1. La7Ga3 (space group P63mc, No. 186): DFT-r2SCAN net spin moment 0.00 Bohr magnetons per atom
2. RbLi(NO3)2 (space group P-421m, No. 113): DFT-r2SCAN net spin moment 0.00 Bohr magnetons per atom
3. L21 Co2FeSn: DFT-r2SCAN net spin moment 1.50 Bohr magnetons per atom; vs experimental value: Co2FeSn (Fm-3m): saturation moment per atom 1.295 μB (film, 5 K, magnetometry)
4. Mn7Ir5 (space group Pmmm, No. 47): DFT-r2SCAN net spin moment 0.31 Bohr magnetons per atom
5. Co3NiSn2 (space group P-3, No. 147): DFT-r2SCAN (remark: the magnetic order is undecided) net spin moment 0.90 Bohr magnetons per atom
6. In2N (space group P42/nmc, No. 137): DFT-r2SCAN net spin moment 0.00 Bohr magnetons per atom
7. K11Co13O24 (space group P1, No. 1): r2SCAN+U net spin moment 0.04 Bohr magnetons per atom
8. CrNbO5 (space group P4/nmm, No. 129): r2SCAN+U+rVV10 net spin moment 0.14 Bohr magnetons per atom
9. Pd2VSe4 (space group Pbam, No. 55): DFT-r2SCAN net spin moment 0.00 Bohr magnetons per atom
10. Cr8B (space group P63mc, No. 186): DFT-r2SCAN net spin moment 0.00 Bohr magnetons per atom
11. NiCuSi2 (space group I-4m2): DFT-r2SCAN net spin moment 0.00 Bohr magnetons per atom
12. FeB2 (space group P63/mmc, No. 194): DFT-r2SCAN net spin moment 0.00 Bohr magnetons per atom
13. TaW2N5 (space group C2/m, No. 12): DFT-r2SCAN net spin moment 0.00 Bohr magnetons per atom
14. V3In2Sn5 (space group P4/mbm, No. 127): DFT-r2SCAN net spin moment 0.00 Bohr magnetons per atom
15. MnGeN2 (space group Pmc21, No. 26): DFT-r2SCAN net spin moment 0.00 Bohr magnetons per atom
16. Rb2NaMnH6 (space group Fm-3m, No. 225): DFT-r2SCAN net spin moment 0.40 Bohr magnetons per atom
17. LiMn2Hg (space group Fm-3m): DFT-r2SCAN net spin moment 0.00 Bohr magnetons per atom
18. ZnAl2SiN4 (space group Pc, No. 7): DFT-r2SCAN net spin moment 0.00 Bohr magnetons per atom
19. MgPdC (space group Pmmn, No. 59): DFT-r2SCAN net spin moment 0.00 Bohr magnetons per atom
20. FeNi4SiTe2 (space group R3m, No. 160): DFT-r2SCAN net spin moment 0.00 Bohr magnetons per atom
21. TiCr2Ir3 (space group P4/mmm, No. 123): DFT-r2SCAN net spin moment 0.57 Bohr magnetons per atom
22. IrP2O5 (space group P-1, No. 2): r2SCAN+rVV10 net spin moment 0.00 Bohr magnetons per atom
23. CuNi4Se5 (space group Cmcm, No. 63): r2SCAN+rVV10 net spin moment 0.00 Bohr magnetons per atom
24. Fe2SnGe (space group P-3m1, No. 164): DFT-r2SCAN (remark: the magnetic order is undecided) net spin moment 0.00 Bohr magnetons per atom